First-principles data

SnSi₂ (space group C2/m), +1% strain applied along the [001] axis; PBE; volume per atom 25 Å3/atom
ErFe₁₀Ge₂ (space group P4/nmm); PBE; volume per atom 13 Å3/atom
ZrSiC₂ (space group P6₃mc), +1% equibiaxial strain in (0001); PBEsol; min. optical phonon freq. at Γ (imag. as negative) 19.11 cm^-1
Ca₄Ni₆MoO₁₆ (space group Fmm2); PBE+U; maximum spin magnetic moment on a single atom 2.060 μB
double perovskite LiSr₂ReO₆ (space group Fm-3m), +2% strain applied along the [111] axis; r2SCAN (remark: doubtful); hole effective mass (harmonic mean over directions) 1.646 m_e
Ti₂P (space group P-62m); AM05; density of states N(E) averaged over approximately EF ± 0.2 eV 0.849 states/eV per atom
WMoO6 (space group P21/m), -3% uniaxial strain along [001]; rev-vdW-DF2; a-axis lattice constant 3.847 Å; unit-cell parameter b 3.749 Å; c lattice constant 13.78 Å; crystal density 6.281 g cm⁻³; mean nearest-neighbour distance 1.788 Å; distance from molybdenum to the closest atom in its first coordination shell 1.684 Å
γ-Ge₃N₄; LDA; effective mass of electrons 0.18 m_e
L10-ordered MnGa; PBE; a-axis lattice constant 2.709 Å; c lattice constant 3.670 Å; crystal density 7.688 g cm⁻³; mean nearest-neighbour distance 2.652 Å
BN (space group F-43m); TPSS; calculated lowest direct bandgap 9.210 eV; vs measured: BN (hexagonal layered, P63/mmc): smallest direct gap = 6.36 eV (film, 300 K, photocurrent excitation spectroscopy)
HfSSe (space group P3m1), under +4.5% shear between [1-100] and [0001]; SevenNet-l3i5+D3(BJ) (machine-learned potential); E_strained − E_unstrained 2.333 meV atom⁻¹; shear stress 0.737 GPa
TaNbSi₂ (space group R-3m); PBEsol; density of states N(E) averaged over approximately EF ± 0.2 eV 0.631 states/eV per atom; mean magnitude of the group velocity on the Fermi surface 5.004 10⁵ m/s
CdSnSi₂O₇ (space group C2), -1.5% equibiaxial strain in (001); PBE; effective mass of electrons 0.36 m_e
LaSnAlTiO₆ (space group F-43m), +2% strain applied along the [111] axis; PBE; volume per atom 12 Å3/atom
Zn₂PCl (space group P3m1); SevenNet-l3i5+D3(BJ) (machine-learned potential); elastic tensor component C44 4.04 GPa; νH 0.356
pyrochlore La₂Ti₂O₇ (space group Fd-3m), +2% equibiaxial strain in (001); PBEsol; crystal density 5.665 g cm⁻³; mean nearest-neighbour distance 2.066 Å; distance from titanium to the closest atom in its first coordination shell 1.986 Å; longest center-to-vertex distance in the Ti coordination polyhedron 2.015 Å; ε⊥ (normal to the (001) plane) -1.727 %; vs measured: unstrained La2Ti2O7 (P21): density = 5.6 g/cm³
CsAgPb₂I₆ (space group P4/mmm); PET-OMAD-S (machine-learned potential); volume per atom 46 Å3/atom
Hg₂Sn₂SeTe₃ (space group P4/mmm); MACE-MPA-0 (machine-learned potential) (remark: without LO-TO splitting); highest optical phonon frequency at Γ 99 cm^-1
C15 CaPd₂ (space group Fd-3m), under 1.5 GPa; PBE (remark: without LO-TO splitting); highest optical phonon frequency at Γ 248 cm^-1
LiNd₂AgSb₄ (space group P-4m2); PBE; magnetic moment 0.8 μ_B/atom
ScMnNi₂P₂ (space group Pmn2₁); SevenNet-0 (machine-learned potential); volume per atom 13 Å3/atom
Ga₂AlAs₃ (space group I-4m2); LDA; hole effective mass (harmonic mean over directions) 0.128 m_e; VRH shear modulus G 44.82 GPa; Young's modulus (Voigt–Reuss–Hill average) 111.8 GPa; νH 0.247; Vickers hardness predicted by an empirical model 6.768 GPa
B₂NAs (space group Imm2); LDA; density of states N(E) averaged over approximately EF ± 0.4 eV 0.118 states/eV per atom
cubic perovskite BaZrO₃, initial structure: P4mm; PBE; total-energy difference E − E_Pm-3m 0.06 meV atom⁻¹; νH 0.245; longitudinal wave speed cL in a polycrystal 6.704 km/s; polycrystalline transverse sound velocity 3.897 km/s; Debye temperature ΘD from the average sound velocity 518.9 K; vs measured: Poisson's ratio = 0.237 (polycrystal, 96% dense, 298 K), Debye temperature = 544 K (from elastic constants, ultrasonic pulse echo)
PbCdSn2S4 (space group C2/m), -2.25% biaxial strain in the (100) plane; PBEsol; E_strained − E_unstrained 5.975 meV atom⁻¹; average in-plane stress (tensile positive) -1.780 GPa
TiMoSe₄ (space group P-6m2), +2% strain applied along the [0001] axis; PBE+D3(BJ); mean strain normal to the load axis -0.128 %
Ba₂LaAg₃O₇ (space group Pmmm); PET-OMat-S (machine-learned potential) (remark: without LO-TO splitting); highest optical phonon frequency at Γ 616 cm^-1
LiMg₂Cd₃O₈ (space group R3m), cell parameters taken from LiMg₂Mn₃O₈; PBEsol; density of states N(E) averaged over approximately EF ± 0.4 eV 0.675 states/eV per atom
CaPd (space group Pm-3m), cell parameters taken from CaHg; RPBE; density of states N(E) averaged over approximately EF ± 0.2 eV 0.436 states/eV per atom
WSe₂ (space group P6₃/mmc), cell parameters taken from WS₂; PBE+D3(BJ); mean nearest-neighbour distance 2.500 Å; average of the 3 shortest interatomic distances from the Se site 2.500 Å
Nb₂CO (space group R-3m); SevenNet-l3i5 (machine-learned potential); elastic tensor component C44 16.43 GPa; νH 0.411; longitudinal wave speed cL in a polycrystal 5.009 km/s; polycrystalline transverse sound velocity 1.949 km/s; Debye temperature ΘD from the average sound velocity 290.7 K
alpha-cristobalite SiO₂ (space group P4₁2₁2), -1% strain applied along the [110] axis; PET-OMat-S (machine-learned potential); volume per atom 15 Å3/atom; vs measured: unstrained SiO2 (P41212): volume = 14.40 Å³/atom (338 K, diffraction)